FeS (iron(II) sulfide) [R-3m, no. 166], at the lattice parameters of MnS | PBE | magnetization M: 0.00 μ_B/atom
BP (boron phosphide) [R-3m, no. 166] | rVV10 | atomic volume: 12.0 Å^3/atom [experiment: BP (F-43m): volume 11.77 Å³/atom (diffraction)]
ordered Si0.5Ge0.5 [Pmna, no. 53] | HSE06 | calculated minimum direct band gap: 1.210 eV
Cu1 O1 S1 Sb1 [R3m, no. 160], external pressure of 4 GPa | SevenNet-0 (machine-learned potential) | lowest Γ-point phonon frequency excluding acoustic modes (imaginary reported as negative): 54.56 1/cm
ScInS2Te [Imm2] | PBE | atomic volume: 33.7 Å^3/atom
Al2 Bi1 La1 O6 [I-42m, no. 121] | WC (remark: doubtful) | hole eff. mass (directional harmonic avg.): 1.242 mₑ
columbite titanium dioxide | PBE | atomic volume: 10.5 Å^3/atom [experiment: TiO2 (P42/mnm): volume 10.39 Å³/atom (diffraction)]
Ga1 N2 Y1 [P3m1, no. 156] | PBEsol | calculated minimum direct band gap: 1.125 eV